{"formula": "TiIrSb", "sg": "F-43m", "case": "on the lattice of TiIrBi", "xc": "SCAN", "calculated band-gap energy [eV]": 1.1, "measured": "unstrained TiIrSb (F-43m): optical gap = 2.4 eV (diffuse reflectance)"}
{"formula": "YSc₂GaN₄ (yttrium scandium gallium nitride)", "sg": "Cmmm", "case": "-2.4% biaxial strain in the (001) plane", "xc": "r²SCAN", "calculated band-gap energy [eV]": 0.7}